Formula	Space group	Method	Highest spin moment of any atom [Bohr magnetons]	measured
MnP-type FeP	Pnma	PBE	0.679	ordered moment 0.46 μB (MnP-type orthorhombic, helimagnetic, for Fe, neutron diffraction)